Calculated properties

Task: estimate the PBEsol result for MgZn3O4 (I-42m).
Answer: computed widest gap near the Fermi level 1.255 eV and computed gap between filled and empty levels 1.255 eV
Measurements on MgZn3O4 (alloy, P63mc) find a band gap of 3.83 eV (film, optical absorption).

Q: What does PBE+D3(BJ) give for v_Sr[0] in rock-salt SrO (Fm-3m) (32-atom cell)?
A: The computed widest gap near the Fermi level is 3.499 eV and the computed gap between filled and empty levels is 0.000 eV.
As measured, undoped SrO (NaCl type, Fm-3m) has a band gap of 6.0 eV (approximate).

Task: estimate the optB88-vdW result for H_i[0] in wurtzite MgO (P63mc) (48-atom cell).
Answer: computed widest gap near the Fermi level 3.429 eV and computed gap between filled and empty levels 0.000 eV
In experiments on undoped MgO (Fm-3m), the band gap is 7.8 eV.

Q: What does SCAN give for Si_Ga in CuPt-ordered GaAlAs2 (R3m) (1 in 7)?
A: The computed widest gap near the Fermi level is 1.094 eV and the computed gap between filled and empty levels is 0.000 eV.

Task: estimate the rSCAN result for Br substituting for Se (site 1 of 2) in Cu2ZnSnSSe3 (Cm) (1 in 12).
Answer: computed widest gap near the Fermi level 0.216 eV and computed gap between filled and empty levels 0.000 eV
When Cu2ZnSn(S0.25Se0.75)4 (alloy, kesterite, I-4) is measured, the optical gap is 1.1 eV (film, solar cell absorber, S/(S+Se) ratio by EDS, external quantum efficiency).

Q: What does rSCAN give for Sb substituting for As (site 3 of 5) in Al6PAs5 (Cm) (1 in 10)?
A: The computed widest gap near the Fermi level is 1.433 eV and the computed gap between filled and empty levels is 1.433 eV.

Q: What does PBE+D3 give for v_Cd[0] in zinc-blende CdSe (F-43m) (32-atom cell) (remark: doubtful: the moment doesn't fit the electron count, so bands are partly filled on this k-mesh)?
A: The computed widest gap near the Fermi level is 0.904 eV and the computed gap between filled and empty levels is 0.000 eV.
Measurements on undoped CdSe (sphalerite, F-43m) find a band gap of 1.7 eV (300 K, direct).

Q: What does HSE06@PBE give for v_Te[0] (next to 6 Sb) in a sheet of GeSb2Te4 (28-atom cell) (remark: doubtful: the step to a band edge, which was taken from another method's bands, may not hold here)?
A: The computed widest gap near the Fermi level is 0.382 eV and the computed gap between filled and empty levels is 0.382 eV.

Q: What does HSE06@PBE give for S_Se in chalcopyrite AgGaSe2 (1 in 20)?
A: The computed widest gap near the Fermi level is 1.452 eV and the computed gap between filled and empty levels is 1.452 eV.
Experimentally, undoped AgGaSe2 (I-42d) has a band gap of 1.83 eV.

Q: What does r2SCAN give for MgCdSi2As4 (I-4)?
A: The computed widest gap near the Fermi level is 1.606 eV and the computed gap between filled and empty levels is 1.606 eV.

Task: estimate the r²SCAN0 result for ScGa2Al3N6 (Cm).
Answer: computed widest gap near the Fermi level 5.387 eV and computed gap between filled and empty levels 5.387 eV

Q: What does optB88-vdW give for InScS3 (P63/mmc)?
A: The computed widest gap near the Fermi level is 0.845 eV and the computed gap between filled and empty levels is 0.845 eV.

Task: estimate the WC result for Mg2CdZnTe4 (P3m1).
Answer: computed widest gap near the Fermi level 1.288 eV and computed gap between filled and empty levels 1.288 eV

Q: What does BLYP give for Se_P in GaAlPAs (Pmm2) (25% Se)?
A: The computed widest gap near the Fermi level is 0.858 eV and the computed gap between filled and empty levels is 0.000 eV.

Q: What does HSE06@PBE give for InGa2AlS6 (R3)?
A: The computed widest gap near the Fermi level is 2.168 eV and the computed gap between filled and empty levels is 2.168 eV.

Q: What does HSE06 give for Br substituting for S in wurtzite CdS (P63mc) (25% Br)?
A: The computed widest gap near the Fermi level is 0.843 eV and the computed gap between filled and empty levels is 0.000 eV.
Measurements on undoped CdS (wurtzite, P63mc) find a band gap of 2.42 eV (at Γ).

Q: What does r2SCAN give for monoclinic AlNbO4?
A: The computed widest gap near the Fermi level is 4.043 eV and the computed gap between filled and empty levels is 4.043 eV.

Q: What does HSE06@PBE give for v_O[0] (next to 3 Si) in MgSiO3 (C2/m) (30-atom cell)?
A: The computed widest gap near the Fermi level is 4.215 eV and the computed gap between filled and empty levels is 4.215 eV.
As measured, undoped MgSiO3 (enstatite, Pbca) has a band gap of 8.8 eV (300 K, normal-incidence specular reflectance).

Task: estimate the r²SCANh result for Mg3MnTe4 (P-4m2).
Answer: computed widest gap near the Fermi level 3.432 eV, computed gap between filled and empty levels 3.432 eV and largest spin moment on one atom 4.405 μB

Q: What does PBE give for NaBiTi2O6 (C2/m)?
A: The computed widest gap near the Fermi level is 2.842 eV and the computed gap between filled and empty levels is 2.842 eV.
As measured, Na0.5Bi0.5TiO3 (alloy, R3c) has an optical gap of 3.03 eV (ceramic, direct-gap Tauc extrapolation, UV-visible Tauc plot).

Q: What does HSE06@PBE give for v_O[0] (4-fold site) in M'-type YTaO4 (24-atom cell)?
A: The computed widest gap near the Fermi level is 3.051 eV and the computed gap between filled and empty levels is 2.166 eV.
Experimentally, YTaO4 (P2/c) has an optical gap of 5.1 eV (at an unstated temperature, from absorption and luminescence, on a powder).

Task: estimate the PBEsol result for Ge substituting for Ti in TiO2 (Fd-3m) (1 in 8).
Answer: computed widest gap near the Fermi level 3.366 eV and computed gap between filled and empty levels 3.366 eV
In the lab, undoped TiO2 (phase not stated) shows a band gap of 3.05 eV (at T above 800 K).

Q: What does B3LYP give for CdHgS2 (P3m1)?
A: The computed widest gap near the Fermi level is 1.646 eV and the computed gap between filled and empty levels is 1.646 eV.

Q: What does LDA give for a neutral N vacancy (site 5 of 6) in InGaN2 (P3m1) (36-atom cell)?
A: The computed widest gap near the Fermi level is 0.758 eV and the computed gap between filled and empty levels is 0.000 eV.
Measurements on In0.5Ga0.5N (alloy, wurtzite, P63mc) find a band gap of 1.75 eV (film, 295 K, optical absorption).